Simulation summary

Calculations on AgIrF7 (space group Imma) with GGA-PBE yield a calculated band gap of 0.00 eV.
With DD-r²SCANH with spin-orbit coupling, we obtain for Zn4TeS3 (space group I-42m) a calculated band gap of 3.03 eV.
With r²SCAN+rVV10, we obtain for CsBi2O3I (space group R3m) a calculated band gap of 3.01 eV.
Calculations on TlCuHfTe3 (space group P2_1/m) with HSE yield a calculated band gap of 0.73 eV.
Calculations on Ra2VO3F3 (space group Cm) with HSE yield a calculated band gap of 4.91 eV.
Calculations on alpha-BiFeO3 with HSE yield a calculated band gap of 3.41 eV.
With r²SCAN+rVV10, we obtain for MoO2(OH) (space group Ama2) a calculated band gap of 0.00 eV.
With HSE, we obtain for Na2SnF6 (space group Fddd) a calculated band gap of 7.47 eV.
In experiments on CsInCl3 (charge-ordered distorted double perovskite, I4/m), the optical gap is 3.0 eV (300 K, optical absorbance). Calculations on CsInCl3 (space group Fm-3m) with DD-r²SCANH with spin-orbit coupling yield a calculated band gap of 2.93 eV.
With GW (G0W0@r²SCAN), we obtain for AgNbCl6 (space group R-3) (start: r²SCAN) a calculated band gap of 2.62 eV.
With r²SCAN, we obtain for NaCo2InS4 (space group P-3m1) a calculated band gap of 1.11 eV.
Calculations on K2PtBr6 (space group P2_1/c) with GGA-PBE yield a calculated band gap of 1.51 eV.
Calculations on CuMoO4-III (space group P-1) with r²SCAN yield a calculated band gap of 1.20 eV.
With HSEsol, we obtain for Al2TeS2 (space group I41md) a calculated band gap of 3.45 eV.
Experiment gives CdInGaS4 (phase not stated) a band gap of 2.58 eV (single crystal, 20 K, indirect, optical absorption edge). With r²SCAN+rVV10, we obtain for CdInGaS4 (space group R3m) a calculated band gap of 0.82 eV.
Calculations on BaPr2NiO5 (space group Immm) with r²SCAN+U (remark: 4f levels left out) yield a calculated band gap of 2.57 eV.